NiBi2 (space group Fm-3m) by r2SCAN+rVV10 -> calculated electronic band gap 0.00 eV
FPSrZn (space group P4/nmm, no. 129) by DD-r2SCANH with spin-orbit coupling -> calculated electronic band gap 2.04 eV
BaC4N4Pt (space group P4/mmm, no. 123) by DFT-HSE06 -> calculated electronic band gap 3.63 eV
phenacite-type trigermanium tetranitride by DFT-HSE06 -> calculated electronic band gap 3.74 eV
Ag2BaO4Si (space group I-42m, no. 121) by DFT-HSE06 -> calculated electronic band gap 2.07 eV
Gd2GeMoO8 (space group I-4, no. 82) by DFT-r2SCAN -> calculated electronic band gap 2.80 eV
Cd2Na3O6Os (space group C2/m, no. 12) by DFT-r2SCAN -> calculated electronic band gap 1.31 eV
As2GaK2Na (space group Ibam, no. 72) by DFT-PBE -> calculated electronic band gap 0.80 eV
Au3KS2 (space group P63/mmc, no. 194) by HSEsol -> calculated electronic band gap 1.76 eV
I6OsPb2 (space group P21/c, no. 14) by DFT-HSE06 -> calculated electronic band gap 1.69 eV
AgI6ScTl2 (space group Fm-3m, no. 225) by DFT-HSE06 -> calculated electronic band gap 3.06 eV
K2PtTe2 (space group Immm, no. 71) by DFT-PBE -> calculated electronic band gap 0.75 eV
Ba3P14 (space group C2) by DFT-HSE06 -> calculated electronic band gap 2.13 eV
S2ScTeTm (space group Pmmn, no. 59) by DFT-HSE06 (remark: 4f levels left out) -> calculated electronic band gap 2.00 eV
MnAs (manganese monoarsenide) (space group P4/nmm, no. 129) by DFT-r2SCAN -> calculated electronic band gap 0.00 eV; vs measured: MnAs (P63/mmc): band gap 0 eV (a metal, no gap)
Al2Ga4LuYb (space group P4/mmm, no. 123) by DFT-r2SCAN -> calculated electronic band gap 0.00 eV
As2SiSr (space group I-42d, no. 122) by r2SCANh -> calculated electronic band gap 1.61 eV
PdCl2 (palladous chloride) (space group C2/c, no. 15) by DFT-HSE06 -> calculated electronic band gap 2.36 eV
Al2AsP (space group I-42d, no. 122) by DD-r2SCANH with spin-orbit coupling -> calculated electronic band gap 2.37 eV
Al2CaSe4 (space group I-4, no. 82), start: r²SCAN by GW (G₀W₀@r2SCAN) -> calculated electronic band gap 4.71 eV
CsFeTe3Zn (space group Ama2, no. 40) by r2SCAN+rVV10 -> calculated electronic band gap 0.94 eV
BiCsRb2 (space group Fm-3m, no. 225) by DFT-HSE06 -> calculated electronic band gap 0.93 eV
Hf2ZnGa (space group I4/mmm) by DFT-PBE -> calculated electronic band gap 0.00 eV
AlLiO6Ti2 (space group R3, no. 146) by DFT-HSE06 -> calculated electronic band gap 5.08 eV